DFT results

WZ gallium arsenide (+3% biaxial strain in the (0001) plane) was studied in GFN1-xTB (tight binding), where its energy difference ΔE with respect to the unstrained lattice equals 15.62 meV atom⁻¹ and its direction-averaged in-plane stress σ_ip (positive for tension) equals 3.287 GPa.

germanium carbide (space group No. 156) (-1.5% biaxial strain in the (0001) plane) was studied in MACE-MPA-0 (machine-learned potential) (remark: without LO-TO splitting), where its highest phonon wavenumber at q = 0 (without LO–TO splitting) equals 704 cm⁻¹.

A sheet of BiSb3Se3Te3 (+3% uniaxial strain in its plane, at right angles to a shortest lattice vector) was studied in DFT-r2SCAN (remark: doubtful), where its electron affinity χ equals 4.79 eV.

Within DFT-PBEsol, hcp potassium (remark: without LO-TO splitting) is found to have a highest phonon wavenumber at q = 0 (without LO–TO splitting) of 77 cm⁻¹.

cubic boron arsenide was studied in HSE06@PBE, where its calculated energy gap equals 1.84 eV. As measured, BAs (F-43m) has a band gap of 1.82 eV (cubic (zinc blende), single crystal, 300 K, UV-visible absorption).

Within PW91, a sheet of Ge2MoCrTe6 (+1% uniaxial strain in its plane, at right angles to a shortest lattice vector) is found to have a calculated energy gap of 0.33 eV.

Within MACE-MPA-0 (machine-learned potential), GaAlPSb (space group R3m) is found to have an elastic constant C44 of 27.22 GPa.

Within DFT-PBE, HfZr3O8 (space group No. 115) (+1.5% biaxial strain in the (001) plane) is found to have an a of 3.668 Å, a cell parameter along the c axis of 10.48 Å, a ρ of 6.834 g/cc, an average nearest-neighbor distance ⟨d_NN⟩ of 2.090 Å, a shortest Hf–neighbor distance in the first coordination shell of 2.083 Å and a longest Hf–neighbour distance in the first coordination sphere of 2.083 Å.